DFT results

Compound & Symmetry & System & Theory & Remark & Result & experiment \\
\hline
MoGeSi & P4/mmm & - & DFT-PBEsol & - & mean density of states in a window of roughly ±0.2 eV centred on E$_{F}$ 0.144 states/eV per atom; Voigt–Reuss–Hill shear modulus 168.6 GPa; VRH-averaged elastic modulus E 394.5 GPa; C$_{11}$ 380.8 GPa; C$_{12}$ 110.6 GPa; C$_{13}$ 94.07 GPa & - \\
Cu$_{3}$Ge & Pm-3m & (111)-oriented surface, 14.8 Å thick & DFT-PBEsol & - & surface formation energy 1.09 J/m^2 & - \\
CePd2Al2 & Cmme & Ag substituting for Pd (4-fold site), 1 in 12 & DFT-PBEsol & - & highest spin moment of any atom 0.447 μ_B; mean density of states in a window of roughly ±0.4 eV centred on E$_{F}$ 2.075 states/eV per atom; spin polarization near the Fermi level 38.03 % & - \\
Al$_{2}$FeRu & Fm-3m & (110)-oriented surface, 4.1 Å thick & PBEsol+SOC & - & magnetic moment 0.70 μ_B/atom & - \\
Si$_{5}$C$_{7}$ & Pmm2 & Si$_\text{C}$[0] (site 6 of 7), 48-atom cell, Si-rich growth conditions & DFT (r2SCAN) & - & E$_{f}$ 1.66 eV & - \\
Al$_{2}$CuNiLa & P4/nmm & (100)-oriented surface, 8.4 Å thick & hybrid DFT (HSE06) & - & vacuum work function 3.64 eV & - \\
Nb$_{3}$Te$_{4}$ & P6$_{3}$/m & - & r2SCAN+SOC & - & mean density of states in a window of roughly ±0.4 eV centred on E$_{F}$ 0.411 states/eV per atom & - \\
M'-type TaYO$_{4}$ & - & Na$_\text{Ta}$, 25% Na doping & r2SCAN+D3(BJ)-ATM & - & calculated maximum gap around the Fermi energy 3.077 eV; calculated gap between the highest occupied and lowest unoccupied levels 0.924 eV & TaYO4 (P2/c): optical gap = 5.1 eV (at an unstated temperature, from absorption and luminescence, on a powder) \\
W$_{3}$Nb & Fm-3m & (110)-oriented surface, 4.5 Å thick & HSE12s+SOC & - & vacuum work function 4.56 eV & - \\
Al$_{5}$Si & P-62m & (10-10)-oriented surface, 8.4 Å thick & DFT (LDA) & - & surface formation energy 1.10 J/m^2 & - \\
InIrZrMg & F-43m & (110)-oriented surface, 6.9 Å thick & DFT (r2SCAN) & - & calculated band gap E$_{g}$ 0.00 eV & - \\
Zr3NbTe8 & R-3m & sheet, 2 layers & r2SCAN+D3(BJ) & - & cleaving energy 0.35 J/m^2 & - \\
ZnAgSc$_{4}$ & P4/mmm & (101)-oriented surface, 9.4 Å thick & DFT-PBEsol & - & calculated band gap E$_{g}$ 0.00 eV & - \\
ZrHfCN & I-4m2 & (100)-oriented surface, 9.2 Å thick & DFT (r2SCAN) & - & vacuum work function 2.94 eV & - \\
Mn$_{2}$YbGe$_{2}$ & I4/mmm & (100)-oriented surface, 5.8 Å thick & hybrid DFT (HSE06) & doubtful: it includes the strain energy of another functional's geometry & surface formation energy 1.21 J/m^2 & - \\
scheelite-type SrMoO4 & I41/a & Sb substituting for Mo, 1 in 4 & SCAN+rVV10 & - & total magnetic moment per cell 1 μ_B; highest spin moment of any atom 0.170 μ_B & - \\
Ta3Mn & Pm-3n & neutral Mn-on-Ta antisite, 32-atom cell, Mn-rich & r2SCAN-L & doubtful: it includes the strain energy of another functional's geometry & E$_{f}$ 0.19 eV & - \\
Au7Ag3 & P-1 & neutral Ag-on-Au antisite (site 1 of 4), 30-atom cell & hybrid DFT (HSE06) & - & mean density of states in a window of roughly ±0.4 eV centred on E$_{F}$ 0.216 states/eV per atom & - \\
Co$_{9}$B$_{2}$Si$_{4}$ & I-42m & Vac$_\text{Co}$[0] (12-fold site), 30-site supercell, all Δμ = 0 relative to the elemental phases & DFT (LDA) & doubtful: it includes the strain energy of another functional's geometry & E$_{f}$ 1.59 eV & - \\
AlGa$_{3}$Sc$_{2}$N$_{6}$ & P2/m & Vac$_\text{N}$[0] (next to 2 Al, 2 Ga and 2 Sc), supercell of 24 atoms & DFT-PBEsol & doubtful: it relaxed to a cell whose proportions differ from the given one's by over 8% & calculated gap between the highest occupied and lowest unoccupied levels 0.000 eV & - \\
GaInLaCa & F-43m & (110)-oriented surface, 5.3 Å thick & hybrid DFT (HSE06) & - & mean density of states in a window of roughly ±0.2 eV centred on E$_{F}$ 0.777 states/eV per atom & - \\
ordered Ge$_{0.25}$Si$_{0.75}$ & Pmmn & (001)-oriented surface, 16.4 Å layer with hydrogen surface passivation & hybrid DFT (HSE06) & - & ionization potential (IP) 5.12 eV & - \\
AlTaTi$_{6}$C$_{4}$ & P-6m2 & Vac$_\text{Ti}$[0] (site 1 of 3), supercell of 48 atoms & DFT (r2SCAN) & - & mean density of states in a window of roughly ±0.4 eV centred on E$_{F}$ 0.483 states/eV per atom & - \\
ordered Bi$_{2}$S$_{0.5}$Te$_{2.5}$ & P1 & - & r2SCAN+D3(BJ) & - & lattice parameter a 4.331 Å; unit-cell parameter b 7.486 Å; lattice parameter c 10.69 Å & - \\
BiSn$_{2}$Pd$_{9}$ & P4/mmm & Al$_\text{Sn}$, 1 out of 4 & BEEF-vdW & - & energy of substitution -0.47 eV & - \\
Ni$_{5}$Ru$_{4}$V$_{4}$ & I4/m & - & hybrid DFT (HSE06) & - & mean density of states in a window of roughly ±0.4 eV centred on E$_{F}$ 0.584 states/eV per atom & - \\
marcasite-type NiSe$_{2}$ & Pnnm & (001)-oriented surface, 5.4 Å thick & hybrid DFT (HSE06) & - & calculated band gap E$_{g}$ 0.00 eV & - \\
Cr$_{2}$V & Cmcm & (010)-oriented surface, 18.2 Å thick & DFT-PBEsol & - & surface formation energy 3.33 J/m^2 & - \\
ordered Mg$_{0.5}$Zn$_{0.5}$SnAs$_{2}$ & I-4 & Ga$_\text{Mg}$, 1 out of 5 & PET-OMat-S (machine-learned potential) & - & energy of substitution 0.44 eV & - \\
SnNiRhHf & F-43m & Hf$_\text{Ni}$[0], supercell of 32 atoms & HISS & - & mean density of states in a window of roughly ±0.4 eV centred on E$_{F}$ 0.384 states/eV per atom & - \\
Fe13Si2 & C2/m & - & HSEsol & - & magnetic moment 2.30 μ_B/atom & - \\
ordered WGe$_{0.5}$Si$_{1.5}$ & Immm & - & MGGAC & - & mean density of states in a window of roughly ±0.4 eV centred on E$_{F}$ 0.118 states/eV per atom & - \\